DFT results

Q: What does DFT (PBEsol) give for tetragonal CaRu2P2 [I4/mmm]?
A: The electronic density of states near the Fermi level (within about 0.2 eV) is 0.280 states/eV per atom, the GH is 91.16 GPa, the E_VRH is 220.2 GPa, the elastic stiffness coefficient c11 is 312.5 GPa, the elastic stiffness coefficient c12 is 116.2 GPa and the elastic stiffness coefficient c13 is 58.70 GPa.

Q: What does DFT (PBE) give for WMoCAl [P3m1] (on the lattice of WMoCSi)?
A: The electronic density of states near the Fermi level (within about 0.2 eV) is 0.501 states/eV per atom and the mean carrier speed at the Fermi energy is 3.681 10⁵ m/s.

Q: What does MACE-MPA-0 (machine-learned potential) give for TiWGe4 [P4/mmm]?
A: The atomic volume is 15.7 Å3/atom.

Q: What does DFT (PBEsol) give for tetragonal Ga3NP2 [I-4m2] ((001) biaxial strain, ε = +0.75%) (remark: doubtful)?
A: The strain along the (001) plane normal is -0.684 %.

Task: estimate the DFT (r2SCAN) result for NiAs-type scandium monotelluride (+1.2% [0001] uniaxial strain).
Answer: electronic density of states near the Fermi level (within about 0.2 eV) 0.708 states/eV per atom, mean carrier speed at the Fermi energy 3.640 10⁵ m/s, unscreened plasma energy averaged over polarisation directions 3.143 eV, intraband plasma frequency ωp (E ∥ ab) 2.706 eV, intraband plasma frequency ωp (E ∥ c) 3.872 eV and direction-averaged ρλ 19.50 10⁻¹⁶ Ω m²

Q: What does PBEsol+SOC give for CsCl-type GaRu?
A: The electronic density of states near the Fermi level (within about 0.2 eV) is 0.882 states/eV per atom and the mean carrier speed at the Fermi energy is 4.766 10⁵ m/s.

Q: What does PET-MAD-S 1.6 (machine-learned potential) give for Ca2ZnN2 [I4/mmm]?
A: The average κL at 300 K is 10.01 W/m-K, the in-plane (⊥ c) lattice thermal conductivity at 300 K is 10.02 W/m-K, the c-axis component of the lattice thermal conductivity tensor at 300 K is 9.995 W/m-K and the mean phonon thermal conductivity κph at 300 K, excluding phonon-isotope scattering is 10.51 W/m-K.

Task: estimate the DFT (PBEsol) result for hexagonal lanthanum trichloride ((0001) biaxial strain, ε = -4.5%).
Answer: energy relative to the unstrained structure 16.67 meV atom⁻¹ and mean in-plane normal stress in the tension-positive convention -2.258 GPa

Task: estimate the DFT-LDA result for zinc-blende CdSe [F-43m].
Answer: atomic volume 27.3 Å3/atom
In the lab, CdSe (P63mc) shows a volume of 28.05 Å³/atom (diffraction).

Q: What does DFT (PBEsol) give for cubic ordered Rb0.75K0.25Cl [Pm-3m]?
A: The static relative permittivity is 5.7.

Task: estimate the PET-OMat-S (machine-learned potential) result for NbTa [Pm-3m].
Answer: atomic volume 18.3 Å3/atom

Q: What does DFT (r2SCAN) give for tetragonal Mo2RuCu [P4mm]?
A: The bulk resistivity × MFP, basal plane is 9.817 10⁻¹⁶ Ω m² and the (ρλ)_c is 10.06 10⁻¹⁶ Ω m².